DFT results

| compound | symmetry | case | method | remark | result | experiment |
|---|---|---|---|---|---|---|
| BaZnSeTe | #160 | - | PET-OMat-S (machine-learned potential) | without LO-TO splitting | highest-frequency Γ mode without LO–TO splitting 138 cm^-1 | - |
| lithium manganese(III,IV) oxide | #74 | - | PET-OMat-S (machine-learned potential) | not the ground state; without LO-TO splitting | highest-frequency Γ mode without LO–TO splitting 603 cm^-1 | LiMn2O4 (cubic spinel, Fd-3m): highest zone-centre phonon 627 cm⁻¹ (powder, ex situ Raman mapping) |
| SnGe2Pb2 | R3m | - | PET-OMAD-S (machine-learned potential) | - | isotropic shear modulus μ (Hill approximation) 11.63 GPa; Hill-averaged Young's modulus 31.73 GPa; elastic constant C$_{11}$ 51.87 GPa; elastic constant C$_{12}$ 29.97 GPa; elastic constant C$_{13}$ 31.34 GPa; elastic constant C$_{33}$ 64.77 GPa | - |
| YSc$_{2}$AlN$_{4}$ | #8 | biaxial ε$_{∥}$ = -0.75%, (100) plane | PET-OMAD-S (machine-learned potential) | - | strain energy per atom 1.803 meV per atom; average in-plane stress (tensile positive) -3.330 GPa | - |